Simulation summary

1. Zn₆MnV in P4/mmm, (001) biaxial strain, ε_∥ = -2.4%, ε_⊥ = 0: AM05 net spin moment 0.19 μB/atom
2. VZrS₄ in P6̄m2, lattice fixed to that of ZrMoS₄: PBE+D3(BJ) (remark: doubtful) net spin moment 0.14 μB/atom
3. CuNa₂F₄ in P2₁/c, +1% [010] uniaxial strain: SCAN net spin moment 0.14 μB/atom
4. Fe₃GeS₄O in P6̄m2, biaxial ε_∥ = +1.2%, (0001) plane: DFT (PBE) net spin moment 1.28 μB/atom
5. Cu₂MnSnSe₄ (copper manganese tin selenide) in Fmm2: HSE06 hybrid DFT net spin moment 0.62 μB/atom
6. VTaSe₅ in Pmc2₁: LAK net spin moment 0.10 μB/atom
7. PtNi in P3m1, spin-polarized, FM: DFT (PBEsol) net spin moment 0.48 μB/atom [measured: Ni0.5Pt0.5 (alloy, Fm-3m): saturation moment per atom 0.22 μB (average moment per atom)]
8. VWSe5 in Pmn21, at 2.5 GPa: RPBE net spin moment 0.14 μB/atom
9. Mn₂MgS₄ in Fd3̄m: HSE03 (remark: doubtful: the run may have ended in a false, metastable or unconverged electronic or spin state) net spin moment 0.57 μB/atom
10. Mn₂OS in R3̄m, spin-polarized, FM: r2SCAN meta-GGA net spin moment 2.33 μB/atom
11. NaSc2FeO6 in R-3: r2SCAN meta-GGA net spin moment 0.30 μB/atom
12. BaVO2S in Pmm2, spins alternating (100) planes: r²SCAN+rVV10 net spin moment 0.00 μB/atom
13. Fe (iron) in I4/mmm, shear strain of +3.38% between the [110] and [001] directions: WC net spin moment 0.00 μB/atom [measured: Fe (bct, I4/mmm): saturation moment per atom 2.2 μB (40 K, 0.8 nm film on MgO(001), Au capped, polarised neutron reflection)]
14. FePt2Ni9 in P4/mmm, +1% uniaxial strain along [001]: DFT (PBE) net spin moment 0.79 μB/atom
15. CrMnPBi in P3m1: r2SCAN meta-GGA net spin moment 1.42 μB/atom
16. Ta₄RuCo in P4/mmm: r2SCAN meta-GGA net spin moment 0.20 μB/atom
17. FeCr₃WTa in P3̄m1: DFT (PBE) net spin moment 0.00 μB/atom
18. Mn₂SSe in P6̄m2: DFT (PBE) net spin moment 0.00 μB/atom
19. VTe₂ (vanadium ditelluride), nanosheet: HSE06 hybrid DFT net spin moment 0.33 μB/atom
20. CrVO4 in Cmmm, started as P2/m: DFT (PBE) net spin moment 0.50 μB/atom
21. rutile vanadium dioxide in P4₂/mnm, magnetic moments reversed on every other (110) plane: DFT (PBEsol) net spin moment 0.00 μB/atom
22. CrPtS4 in P2/m, -1.5% uniaxial strain along [001]: rev-vdW-DF2 net spin moment 0.40 μB/atom
23. MnNBr in P6̄m2: rVV10 (remark: not the ground state) net spin moment 1.33 μB/atom
24. Al₂Os in Immm: r2SCAN meta-GGA net spin moment 0.11 μB/atom
25. rhombohedral BiFeO3 in R3c: WC net spin moment 0.00 μB/atom [measured: BiFeO3 (perovskite): saturation moment per atom 0.01 μB (in a saturating field, 5 K, weak ferromagnetism of canted antiferromagnet, epitaxial film, SQUID magnetometry)]
26. RuCoNa₂O₄ in C2/m, biaxial ε_∥ = +1.6%, (100) plane: DFT (PBE) net spin moment 0.60 μB/atom
27. V₂TiHfO₈ in Cmm2, (010) biaxial strain, ε_∥ = +2%, ε_⊥ = 0: DFT (PBEsol) net spin moment 0.17 μB/atom
28. NiNa₅SO₂ in P4/mmm, biaxial ε_∥ = -1%, (100) plane: DFT (PBEsol) net spin moment 0.11 μB/atom
29. Mn₂SeSO₈ in Amm2, spin-polarized, FM: rSCAN net spin moment 0.83 μB/atom
30. Ni₃PtRu₃Fe in P4̄m2: DFT (PBEsol) net spin moment 0.32 μB/atom
31. CrCl₃ (chromium(III) chloride) in R3̄, lattice fixed to that of CrBr₃: DFT-LDA net spin moment 0.75 μB/atom [measured: unstrained CrCl3 (rhombohedral low-temperature phase, R-3): saturation moment per atom 0.75 μB (in a saturating field, 2 K, magnetization)]
32. L12-ordered PdFe₃: r²SCAN+rVV10 net spin moment 2.25 μB/atom